scandium aluminate (ScAlO3) in R3m, +2% uniaxial strain along [11-20], other dimensions held; DFT-PBEsol (remark: doubtful); average electron effective mass: 1.52 mₑ
PbFeO3 in Pm-3m; DFT-r2SCAN; density of states within about 0.2 eV of the Fermi energy: 0.184 states/eV per atom; spin polarisation near the Fermi level: 12.50 %; maximum local spin moment: 3.351 Bohr magnetons [experiment: PbFeO3 (charge-ordered orthorhombic perovskite superstructure, Cmcm): ordered moment 3.8 μB (for Fe, 2 K, neutron powder diffraction)]
ScY2AlO6 in R3; DFT-PBEsol (remark: without LO-TO splitting); highest-frequency Γ mode without LO–TO splitting: 641 1/cm
bismuth ruthenium iron oxide (Bi2RuFeO6) in R3, +1.6% uniaxial strain along [0001]; DFT-PBEsol; magnetic moment: 0.5 Bohr magnetons per atom